{"formula": "SrTiH4", "sg": "R-3m", "case": "at 8 GPa", "xc": "DFT (r2SCAN)", "min. optical phonon freq. at Γ (imag. as negative) [cm^-1]": 137.4}
{"formula": "Ti4AlN3", "sg": "P63/mmc", "case": "+1.2% biaxial strain in the (0001) plane", "experiment": "unstrained Ti4AlN3 (P63/mmc): volume = 11.33 Å³/atom (diffraction)", "xc": "MACE-MPA-0 (machine-learned potential)", "volume [Å³ per atom]": 11.5}
{"formula": "CoPt4", "sg": "R-3m", "case": "spins parallel", "xc": "DFT (LDA)", "calculated band gap [eV]": 0.00}
{"formula": "GaCo2YCa", "sg": "Imm2", "xc": "DFT (PBEsol)", "remark": "without LO-TO splitting", "highest optical phonon frequency at Γ [cm^-1]": 225}
{"formula": "Hg5S2Te3", "sg": "I-4m2", "case": "+1.12% shear strain between [001] and [110]", "xc": "SG4", "strain energy per atom [meV per atom]": 0.169, "shear stress [GPa]": 0.157}
{"formula": "PbCdRb2", "sg": "Cmcm", "xc": "DFT (PBEsol)", "volume [Å³ per atom]": 41.5}
{"formula": "alpha-tin(II) selenide", "case": "under +1.12% shear between [010] and [001]", "xc": "r2SCAN+rVV10", "m_e* [m_e]": 0.22}
{"formula": "tin monophosphide", "sg": "Cmc21", "xc": "rev-vdW-DF2", "direction-averaged hole mass m_h (harmonic mean) [m_e]": 0.316}
{"formula": "Ru2LaCP", "sg": "Cmcm", "xc": "SevenNet-0 (machine-learned potential)", "min. optical phonon freq. at Γ (imag. as negative) [cm^-1]": 63.36}
{"formula": "K4CdCl6", "sg": "R-3c", "case": "+3% biaxial strain in the (0001) plane", "xc": "hybrid DFT (HSE06)", "calculated band gap [eV]": 5.36}
{"formula": "In3Fe", "sg": "P42/mnm", "case": "using the RuIn3 cell parameters", "xc": "SevenNet-0 (machine-learned potential)", "Hill shear modulus [GPa]": 8.39, "Hill Young's modulus E_H [GPa]": 23.02, "elastic tensor component C11 [GPa]": 40.74, "elastic tensor component C12 [GPa]": 22.34, "elastic tensor component C13 [GPa]": 27.08, "elastic tensor component C33 [GPa]": 33.68}
{"formula": "Rh3CaGe2", "sg": "P6/mmm", "case": "under uniaxial strain of -3% in the [0001] direction, other dimensions fixed", "xc": "DFT (PBEsol)", "strain energy per atom [meV per atom]": 16.54, "longitudinal stress in uniaxial tension (+) or compression (−) [GPa]": -10.85}
{"formula": "Ba3As2S8", "sg": "P-3m1", "case": "+1.5% biaxial strain in the (0001) plane", "xc": "DFT (LDA)", "m_e* [m_e]": 0.41}
{"formula": "Ba4Zr3O10", "sg": "I4/mmm", "case": "at 12 GPa", "xc": "DFT (r2SCAN)", "volume strain ε_V [%]": -7.023}
{"formula": "trigonal potassium germanium fluoride", "experiment": "refractive index = 1.383 (at 589 nm, middle principal value)", "xc": "DFT (PBEsol)", "min. optical phonon freq. at Γ (imag. as negative) [cm^-1]": 75.16, "average high-frequency dielectric constant": 2.103, "isotropically averaged refractive index n(λ → ∞)": 1.450, "birefringence (n_e − n_o)": -0.014}
{"formula": "V2MoSe6", "sg": "P-6m2", "case": "+2% uniaxial strain along [11-20], other dimensions held", "xc": "PBEsol+DMFT", "calculated band gap [eV]": 0.00}
{"formula": "A-type lanthanum(III) oxide", "case": "under +3.6% shear between [0001] and [1-100]", "experiment": "La2O3 (C-form, Ia-3): optical gap = 5.6 eV (film, onset of strong absorption, UV absorption edge)", "xc": "DFT (r2SCAN)", "calculated minimum direct band gap [eV]": 4.358}
{"formula": "Ca2CoPt3", "sg": "C2/m", "xc": "DFT (PBEsol)", "electronic DOS in a window of about ±0.4 eV centered on the Fermi energy [states/eV per atom]": 0.785, "Hill shear modulus [GPa]": 66.10, "Hill Young's modulus E_H [GPa]": 170.7, "maximum spin magnetic moment on a single atom [μ_B]": 1.387, "isotropic Poisson ratio (VRH)": 0.291, "longitudinal sound speed in the polycrystalline material [km s⁻¹]": 4.408}
{"formula": "Al2CdZr", "sg": "P4/mmm", "xc": "DFT (PBEsol)", "min. optical phonon freq. at Γ (imag. as negative) [cm^-1]": 122.9}
{"formula": "Co5Ta4Ti", "sg": "P4/mmm", "xc": "DFT (PBEsol)", "remark": "without LO-TO splitting", "highest optical phonon frequency at Γ [cm^-1]": 283}
{"formula": "ZnHgSeTe", "sg": "Pmn21", "xc": "PET-OMAD-S (machine-learned potential)", "remark": "without LO-TO splitting", "highest optical phonon frequency at Γ [cm^-1]": 204}
{"formula": "Al3Pt2Ce", "sg": "P6/mmm", "xc": "DFT (PBEsol)", "electronic DOS in a window of about ±0.2 eV centered on the Fermi energy [states/eV per atom]": 0.988}
{"formula": "FeScBa2O6", "sg": "Fm-3m", "xc": "PBEsol+DMFT", "long-time d-shell moment in the paramagnet (maximum over sites) [μ_B]": 2.918, "maximum equal-time d-shell moment [μ_B]": 3.178}
{"formula": "PbAgY", "sg": "P63/mmc", "xc": "HSE12s+SOC", "min. optical phonon freq. at Γ (imag. as negative) [cm^-1]": -80.17}
{"formula": "C28H24N2O4S4", "sg": "P-1", "case": "pressure: 2 GPa", "xc": "r2SCAN+D4", "remark": "doubtful", "direction-averaged hole mass m_h (harmonic mean) [m_e]": 8.859}
{"formula": "GaAl3Zn2Te8", "sg": "C2", "xc": "PET-OMAD-S (machine-learned potential)", "Hill shear modulus [GPa]": 20.36, "Hill Young's modulus E_H [GPa]": 50.54, "isotropic Poisson ratio (VRH)": 0.241, "longitudinal sound speed in the polycrystalline material [km s⁻¹]": 3.392, "polycrystalline transverse sound velocity [km s⁻¹]": 1.982, "θ_D from elastic constants [K]": 211.1}
{"formula": "Ga5In2P3As4", "sg": "R3m", "case": "pressure: 3 GPa", "xc": "DFT (PBEsol)", "calculated band gap [eV]": 0.34}
{"formula": "Al2Cr5CN2", "sg": "R-3m", "case": "spin-polarized, FM", "xc": "DFT (PBEsol)", "net spin moment [μB/atom]": 0.52}
{"formula": "Sn2BiKO6", "sg": "R3", "xc": "HSE06+BSE", "median optical transition energy E_med [eV]": 6.712}
{"formula": "Bi2SrO6", "sg": "P-31m", "case": "uniaxial strain ∥ [11-20]: +3%", "xc": "MS1", "onset energy of strong light absorption (abs. coeff. 10/μm) [eV]": 2.492, "reflectance at 589 nm [%]": 18.60, "real refractive index (589 nm)": 2.498, "imaginary refractive index (589 nm)": 0.198, "real refractive index (193 nm)": 2.091, "imaginary refractive index (193 nm)": 0.663}
{"formula": "Hg3Zn5S6Se2", "sg": "P3m1", "case": "+1.6% biaxial strain in the (0001) plane", "xc": "optPBE-vdW", "volume [Å³ per atom]": 24.2}
{"formula": "SnIn2Cu5", "sg": "I4/mmm", "xc": "DFT (r2SCAN)", "mass density [g/cm³]": 8.852, "average nearest-neighbor distance ⟨d_NN⟩ [angstrom]": 2.737, "a [angstrom]": 6.572, "c [angstrom]": 5.787, "Cu-site bond length averaged over the 10 nearest neighbours [angstrom]": 2.768}